DFT results

Calculations on Zn3Ag3Ge2 (Pmm2) with DFT-r2SCAN yield an enthalpy of formation of 0.17 eV/atom.

In the lab, SiO2 (amorphous) shows an electron mass of 0.5 m_e (film, tunnelling effective mass, thermally grown thin oxide, Fowler-Nordheim tunnelling). Calculations on high cristobalite (SiO2) with DFT-PBEsol yield a conduction-band effective mass of 0.59 m0.

With PBE+D3(BJ), we obtain for HgSr (Pm-3m) (remark: without LO-TO splitting) a highest Γ-point phonon frequency of 92 cm⁻¹.

Calculations on an atomically thin sheet of SnSe with DFT-PBEsol yield an electron affinity χ of 3.49 eV.

Calculations on Al2TiLa3O9 (P4/mmm) (+1% biaxial strain parallel to (001)) with DFT-PBEsol yield a unit cell dimension a of 3.868 Å, a cell length c of 11.40 Å, a ρ of 6.452 g/cm3, an average nearest-neighbor distance of 2.058 Å, a smallest first-neighbour distance of aluminum of 1.852 Å and a longest Al–X distance (X = first-shell neighbor) of 1.934 Å.

With DFT-PBE, we obtain for MoTiS3Se (P3m1) (remark: doubtful) an electronic density of states near the Fermi level (within about 0.2 eV) of 0.187 states/eV per atom.

With DFT-PBEsol, we obtain for CdAuPdPt (P2/m) (+1.5% biaxial strain parallel to (001)) a longest Au–X distance (X = first-shell neighbor) of 2.931 Å and an ε⊥ (normal to the (001) plane) of -1.360 %.

Calculations on GeHf2N4 (Pm) with DFT-PBE (remark: doubtful: it includes the strain energy of another functional's geometry) yield an enthalpy of formation of -1.09 eV/atom.

Calculations on CsHSO4 (P21/c) (uniaxial strain ε = -1.6% along [100]) with DFT-PBEsol yield a conduction-band effective mass of 0.49 m0.

With DFT-r2SCAN, we obtain for Ta3N5 (Imm2) (-1.5% biaxial strain in the (001) plane) a conduction-band effective mass of 1.20 m0.

With DFT-PBE, we obtain for ordered AlP0.6As0.4 (R3m) (uniaxial strain ε = -1% along [0001]) a unit cell dimension a of 3.964 Å, a cell length c of 47.97 Å, a ρ of 2.882 g/cm3, an average nearest-neighbor distance of 2.398 Å, a smallest first-neighbour distance of arsenic of 2.442 Å and a longest As–X distance (X = first-shell neighbor) of 2.462 Å.

With DFT-PBE, we obtain for ordered Li3Cd0.5Zn0.5 (R-3m) an electronic density of states near the Fermi level (within about 0.2 eV) of 0.449 states/eV per atom.

In experiments on MnS (F-43m), the volume is 21.95 Å³/atom (diffraction). Calculations on MnS (R-3m) with DFT-PBEsol yield a volume per atom of 15.9 Å^3/atom.

Calculations on MoZrTi2Si4 (Pm) (uniaxial strain ε = +3.6% along [100]) with MACE-MPA-0 (machine-learned potential) yield a strain energy per atom of 13.77 meV atom⁻¹ and a longitudinal stress in uniaxial tension (+) or compression (−) of 7.871 GPa.

Calculations on L12 SnPd3 (under uniaxial strain of +1% in the [111] direction, other dimensions fixed) with DFT-PBE yield a strain energy per atom of 1.186 meV atom⁻¹ and a longitudinal stress in uniaxial tension (+) or compression (−) of 2.259 GPa.

Calculations on Ga2Al2PAs3 (Cm) with PBE+D3 yield a calculated smallest direct gap of 1.104 eV.

In experiments on Al0.25Ga0.75N (alloy), the optical gap is 4.2 eV (film, nanostructure, 10 K, approximate absorption edge, waveguide layer in GaN quantum dot heterostructure, photoluminescence excitation). Calculations on Ga3AlN4 (Pmc21) (+3% uniaxial strain along [100]) with HSE06@PBE yield a calculated band-gap energy of 3.34 eV.

With DFT-PBEsol, we obtain for NiPt5Ge3Si (Amm2) a longest Ge–X distance (X = first-shell neighbor) of 2.655 Å.

With rev-vdW-DF2, we obtain for Sn5Se6Te4 (P3m1) a volume per atom of 28.3 Å^3/atom.

Calculations on InHg (R-3m) (-2.4% biaxial strain parallel to (0001)) with PET-OMAD-S (machine-learned potential) yield a strain energy per atom of 3.804 meV atom⁻¹ and an average in-plane stress (tensile positive) of -0.842 GPa.

With RPBE, we obtain for TaScSbP (P-6m2) (P-6m2-ordered, unlike-pair fraction 35%) (remark: doubtful: it includes the strain energy of another functional's geometry) a configurational energy relative to the ordered P-6m2 structure containing 30% unlike pairs of -16.13 meV atom⁻¹.

With rev-vdW-DF2, we obtain for SnZnS2 (P-6m2) (under 1 GPa) a volume per atom of 26.2 Å^3/atom.

With DFT-PBEsol, we obtain for SiC (Pmm2) ((100) plane strained biaxially by +4.5%, remaining dimensions unchanged) an average nearest-neighbor distance of 1.824 Å, a smallest first-neighbour distance of silicon of 1.845 Å and a longest Si–X distance (X = first-shell neighbor) of 2.611 Å.

With DFT-PBE, we obtain for Ba2Zr2N3F3 (P4mm) a ρ of 5.257 g/cm3, an average nearest-neighbor distance of 2.258 Å, a unit cell dimension a of 4.310 Å, a cell length c of 9.455 Å and a mean first-shell distance at the Zr site of 2.141 Å.